First-principles data

| formula | symmetry | case | theory | average volume per atom [Å3/atom] | experiment |
|---|---|---|---|---|---|
| Na3Ag2Cl5 | C2/m, #12 | - | AM05 | 22 | - |
| zinc-blende GaP | F-43m | - | PBE+D3(BJ) | 21 | volume = 20.24 Å³/atom (diffraction) |
| PbSiCSn | P3m1 | - | rVV10 | 22 | - |
| GaAl2P2As | Imm2 | - | GGA-PBE | 22 | - |
| FePd3Cu3Al | P-4m2, #115 | ε_biax = +2.4% in the (001) plane | GGA-PBEsol | 13 | - |
| Ru4Ge3Si | R3 | - | PET-MAD-S 1.6 (machine-learned potential) | 14 | - |
| ZrVWC2 | R3m, #160 | ε_biax = +1.2% in the (0001) plane | PET-OMat-S (machine-learned potential) | 12 | - |
| IrAg | P-6m2 | - | SCAN | 15 | - |